Calculated properties

formula & symmetry & case & method & theoretical band gap [eV] & experiment \\
\hline
Ni2GaAl2 & P3m1 & (11-20) surface, 6.0 Å film & DFT-LDA & 0.00 & - \\
α-PtO₂ & P6₃mc, no. 186 & freestanding sheet, 1 ML & vdW-DF-cx & 1.67 & PtO2 (P-3m1): band gap 1.3 eV (film, optical) \\
orthorhombic CsBa₂AsBr₂ & Amm2, no. 38 & - & HSE06@PBE & 1.67 & - \\
tetragonal NaLiPtH₄ & I4̄m2, no. 119 & - & HSE06@PBE & 3.24 & - \\
(0001)-oriented hcp Y surface & - & film 16.7 angstroms in thickness & DFT-LDA & 0.00 & bulk Y (α, P63/mmc): band gap 0 eV (a metal, no gap) \\
monoclinic Mo₂S₃Te & Cm, no. 8 & freestanding sheet, 1 ML & HSE06@PBE & 2.01 & - \\
(112̄0)-oriented trigonal Al₂PAs surface & P3m1, no. 156 & film 7.9 angstroms in thickness & DFT-LDA & 1.81 & - \\
anti-ThCr2Si2-type La₂BiO₂ & - & - & RPBE+D3 & 0.00 & - \\
(001)-oriented monoclinic HfTiO₄ surface & P2/c, no. 13 & film 5.0 angstroms in thickness & GGA-PBE & 2.85 & HfTiO4 (orthorhombic, Pbcn): optical gap 3.42 eV (film, annealed, indirect allowed transition, XPS Hf:Ti 0.38:0.62, optical absorption) \\
LiI & Fm-3m & (110) surface, 4.3 Å film & HSE06@PBE & 4.78 & bulk LiI (Fm-3m): band gap 6.0 eV \\
(0001)-oriented rhombohedral AgCu₃O₂ surface & R3̄m, no. 166 & film 9.2 angstroms in thickness & HSE & 2.10 & - \\
(101)-oriented tetragonal SrBaH₄ surface & P4/mmm, no. 123 & film 14.1 angstroms in thickness & r²SCAN & 1.54 & - \\
NiZnSn8 & C222 & - & r²SCAN+rVV10 & 0.00 & - \\
rhombohedral YInO₃ & R32, no. 155 & - & DFT-LDA & 2.76 & YInO3 (P63cm): band gap 3.8 eV (powder, diffuse reflectance edge) \\
monoclinic HfZrCl₈ & P2, no. 3 & - & vdW-DF-C09 & 3.47 & - \\
Pb2MoWO8 & I-4 & - & LAK & 3.36 & - \\
(112̄0)-oriented hexagonal SiC surface & P6̄m2, no. 187 & film 7.7 angstroms in thickness & GGA-PBE & 0.90 & bulk SiC (8-layer polytype, P63mc): band gap 2.8 eV (optical) \\
In & Im-3m & (001) surface, 11.2 Å film & r²SCAN+rVV10 & 0.00 & bulk In (I4/mmm): band gap 0 eV (a metal, no gap) \\
TiWNi4 & C2/m & (100) surface, 3.9 Å film & GGA-PBEsol & 0.00 & - \\
monoclinic Bi₄SSe₃Te₂ & C2/m, no. 12 & freestanding sheet, 1 ML & PBE0@PBE & 1.86 & - \\
(100)-oriented orthorhombic In₃PAsSb surface & Imm2, no. 44 & film 4.4 angstroms in thickness & HSE & 1.71 & - \\
(101̄0)-oriented L11 NiCu surface & R3̄m, no. 166 & film 5.7 angstroms in thickness & DFT-LDA & 0.00 & - \\
trigonal Rb₂SnF₆ & P3̄m1, no. 164 & - & PBE0@PBE & 8.27 & - \\
(001)-oriented orthorhombic ThPd surface & Pnma, no. 62 & film 11.6 angstroms in thickness & GGA-PBEsol & 0.00 & - \\